Computed values

Calculations on B3 AlP with BLYP yield an a of 5.562 Å. In experiments on AlP (F-43m), a = 5.46 Å (cubic).

Calculations on orthorhombic BCr with BLYP yield an a of 2.970 Å, a lattice parameter b of 7.915 Å and a lattice parameter c of 2.934 Å. In experiments on BCr (Cmcm), a = 2.969, b = 7.858, c = 2.932 Å (diffraction, on the paper's own axes).

With MS2, we obtain for hashemite (BaCrO4) an a of 9.099 Å, a lattice parameter b of 5.528 Å and a lattice parameter c of 7.337 Å. In experiments on it, a = 9.117, b = 5.526, c = 7.335 Å (powder X-ray diffraction at ambient conditions, on the paper's own axes).

With vdW-DF-cx, we obtain for CuH in P6_3mc, no. 186 an a of 2.829 Å and a lattice parameter c of 4.532 Å. Experiment gives it a = 2.89, c = 4.61 Å (wurtzite, X-ray and neutron diffraction).

With optB88-vdW, we obtain for marcasite-type RuP2 in Pnnm an a of 5.154 Å, a lattice parameter b of 5.943 Å and a lattice parameter c of 2.921 Å. In experiments on RuP2 (Pnnm), a = 5.117, b = 5.891, c = 2.871 Å (diffraction, on the paper's own axes).

With PBE, we obtain for Ba4Cl2Ge3S9 in P6_3, no. 173 an a of 9.988 Å and a lattice parameter c of 12.225 Å. In the lab, Ba4Cl2Ge3S9 (P63) shows a = 9.82, c = 12.054 Å (hexagonal).

With HSEsol, we obtain for BiMg2O6V in Pnma, no. 62 an a of 12.135 Å, a lattice parameter b of 5.401 Å and a lattice parameter c of 7.857 Å.

Calculations on TiS3 in P21/m with rVV10 yield an a of 5.046 Å, a lattice parameter b of 3.440 Å, a lattice parameter c of 8.857 Å and a unit-cell angle β of 96.86 °. In experiments on TiS3 (P21/m), a = 4.948, b = 3.379, c = 8.748 Å (single crystal, single-crystal X-ray diffraction, on the paper's own axes).

With PBEsol, we obtain for CoLi3MnNiO6 in C2, no. 5 an a of 4.917 Å, a lattice parameter b of 8.546 Å, a lattice parameter c of 4.975 Å and a unit-cell angle β of 109.34 °.

Calculations on GaNi2V in Fm-3m, no. 225 with r2SCAN0 yield an a of 5.860 Å. In the lab, it shows a = 5.806 Å (diffraction).

With revPBE, we obtain for A15 Mo3Si in Pm-3n, no. 223 an a of 4.922 Å. In the lab, it shows a = 4.898 Å (A15).

With vdW-DF3-opt2, we obtain for rutile O2Os an a of 4.476 Å and a lattice parameter c of 3.207 Å. Experiment gives it a = 4.51, c = 3.19 Å (tetragonal).